RhNaRb2Br6 in P-3m1, (11-20) facet, 11.0 Å thick film / mBEEF / calculated smallest direct gap 1.934 eV
InAl3N4 in R3m / HSE06 / calculated smallest direct gap 2.532 eV
Zn2MgS2Te in Imm2, (100) facet, 10.0 Å thick film / HISS / calculated smallest direct gap 2.932 eV
ordered K1.5Na1.5Bi in P3m1, (11-20) facet, 11.3 Å thick film / HSEsol / calculated smallest direct gap 0.594 eV
ordered InP0.5As0.25Sb0.25 in P3m1, (11-20) facet, 4.3 Å thick film / HISS / calculated smallest direct gap 2.569 eV
La2Ti2O7, (110) film, about 12 Å thick (on the ordered crystal's own axes), with Se for the outermost O / HSE06 / calculated smallest direct gap 3.929 eV
CaRbBrI2 in P21/m, (010) facet, 6.9 Å thick film / HISS / calculated smallest direct gap 4.760 eV
Zn3S2Se in Cmc21, (110) facet, 7.6 Å thick film / HSE06 / calculated smallest direct gap 3.559 eV
RbMgSb in P4/nmm / HSE06 / calculated smallest direct gap 1.693 eV / hole mass (harmonic mean over directions) 0.511 m_e
CdMg5S6 in C2/m / r2SCAN / calculated smallest direct gap 2.669 eV
LaO2 in C2/m, (010) facet, 4.1 Å thick film / HSE06 / calculated smallest direct gap 4.140 eV
Cu4MgP2 in P42/mnm, (001) facet, 3.7 Å thick film / HSE06 (remark: doubtful) / calculated smallest direct gap 0.562 eV
YLaO4 in Cm, (010) facet, 7.9 Å thick film / HISS / calculated smallest direct gap 4.791 eV
Sb2SeTe2 in P2/m, 2D sheet, number of layers: 3 / HSE12 / calculated smallest direct gap 0.750 eV [experimental value: bulk Sb2SeTe2 (alloy, R-3m): band gap = 0.38 eV (4.2 K, infrared transmission)]
stannite-type HgCu2GeS4 / HSE06 / calculated smallest direct gap 1.095 eV [experimental value: HgCu2GeS4 (high-temperature orthorhombic, Pmn21): band gap = 1.6 eV]
ScTaCo2Bi2 in Pmn21 / HSE03+SOC / calculated smallest direct gap 0.975 eV
SrTe3 in P-421m, (100) facet, 15.5 Å thick film / PBEsol / calculated smallest direct gap 0.923 eV
CdPb4Te5 in C2/m, (100) facet, 15.4 Å thick film / vdW-DF / calculated smallest direct gap 0.740 eV
HfIn2O5 in Cmcm, (001) facet, 16.1 Å thick film / HISS+SOC / calculated smallest direct gap 4.490 eV
AlSiO3 in P-31m, (10-10) facet, 16.4 Å thick film / rev-vdW-DF2 / calculated smallest direct gap 3.697 eV
HgCd2S2Se in Imm2, (010) facet, 8.4 Å thick film / HSE06 / calculated smallest direct gap 1.855 eV
KAg2PSe4 in I-42m, (100) surface, 6.8 Å film / r2SCAN+rVV10 / calculated smallest direct gap 1.582 eV
AgScTe2O8 in Cmmm, (010) facet, 10.7 Å thick film / HSE06 / calculated smallest direct gap 1.119 eV
Zr3N4 (trizirconium tetranitride) in R-3m, (11-20) facet, 5.1 Å thick film / HSE06 / calculated smallest direct gap 1.543 eV [experimental value: bulk Zr3N4 (cubic Th3P4 type, I-43d): band gap = 1.6 eV (direct; spectroscopy combined with theory, soft X-ray spectroscopy)]